DFT results

Calculations on C4MnNSe5 in C2/c with rVV10 yield a theoretical VBM–CBM gap of 0.98 eV.
With HSE12s, we obtain for a sheet of GeSeTe (-1% biaxial strain in its plane) a theoretical VBM–CBM gap of 0.00 eV.
Calculations on AgTaO3 in C2/m (at 1.5 GPa) with SCAN yield a theoretical VBM–CBM gap of 2.04 eV.
Calculations on C16H11IO in P1 with r2SCAN-L yield a theoretical VBM–CBM gap of 2.22 eV.
With r²SCAN, we obtain for In2GaSbN4 in Amm2 (lattice fixed to that of In2GaAlN4) a theoretical VBM–CBM gap of 0.00 eV.
With HSE, we obtain for W2SnTe4Se2 in P3m1 a theoretical VBM–CBM gap of 0.00 eV.
Calculations on GeH2Br2 in C2/c with GW (G0W0 from HSE06) yield a theoretical VBM–CBM gap of 7.20 eV.
With rev-vdW-DF2, we obtain for ZrSeTe in C2/m (-0.8% uniaxial strain parallel to [010]) a theoretical VBM–CBM gap of 0.00 eV.
Calculations on SnTe in Pnma (+1.6% biaxial strain in the (100) plane) with rev-vdW-DF2 yield a theoretical VBM–CBM gap of 0.29 eV. Experiment gives unstrained SnTe (Fm-3m) a band gap of 0.2 eV.
With DFT-LDA, we obtain for SrBi2O6 in P-31m (at 7.5 GPa) a theoretical VBM–CBM gap of 1.30 eV. In the lab, SrBi2O6 (P-31m) at ambient pressure shows an optical gap of 2.0 eV (diffuse reflectance).
With GGA-PBEsol, we obtain for Zr2Nb2AlGa in P4/nmm a theoretical VBM–CBM gap of 0.00 eV.
With r2SCAN+D3(BJ), we obtain for C10H20N6NiO8S2 in P-1 (at 2 GPa) a theoretical VBM–CBM gap of 1.85 eV.